First-principles data

AuCNS (R3m) / LAK / calculated smallest direct gap: 1.702 eV
WHfNa₂O₆ (R3̄, No. 148) / SCAN / calculated smallest direct gap: 2.912 eV
Sr3Ga3Ge2SbO14 (P321) / SG4 / calculated smallest direct gap: 3.277 eV
PbCd₂S₂Se (P1, No. 1), in the Cd₂HgS₂Se lattice / HSE06 / calculated smallest direct gap: 1.756 eV
Al₂Ga₃YN₆ (P4̄m2, No. 115) / HLE16 / calculated smallest direct gap: 2.622 eV
ZrHf₃Se₈ (P3̄m1, No. 164) / PBE0-1/3 / calculated smallest direct gap: 3.014 eV
SiBr₃ (R3̄, No. 148), at 2 GPa / GW (G0W0@HSE06) / calculated smallest direct gap: 6.835 eV
TlIrZrMg (F4̄3m, No. 216) / TM / calculated smallest direct gap: 1.120 eV
Mg2ZnO3 (P-3m1), on the lattice of Mg2CdO3 / MVS / calculated smallest direct gap: 3.402 eV
MgCdGe2As4 (I-4), at 1 GPa / LDA / calculated smallest direct gap: 0.192 eV
BSi2As (I-42d), -0.75% biaxial strain in the (001) plane / HSE06 / calculated smallest direct gap: 0.645 eV / energy relative to the unstrained cell: 1.405 meV/atom / mean in-plane stress, positive in tension: -1.855 GPa
Al₂GaN₃ (Cc, No. 9) / HSE06 / calculated smallest direct gap: 4.661 eV; vs measured: Al2GaN3 (alloy, P63mc): band gap = 4.87 eV (film, optical transmittance and reflectance)
Ca₆SSe₃Te₂ (C2/m, No. 12) / PBE0+SOC / calculated smallest direct gap: 3.210 eV
AuLaO₂ (R3̄m, No. 166), (0001) in-plane biaxial strain of +1.5%, no out-of-plane cell relaxation / PBEsol / calculated smallest direct gap: 2.495 eV
Ac4Se3STe2 (Cm), -0.5% uniaxial strain along [010] / HSE06 / calculated smallest direct gap: 3.036 eV
AlNaSbH (R3m, No. 160) / r2SCAN / calculated smallest direct gap: 2.591 eV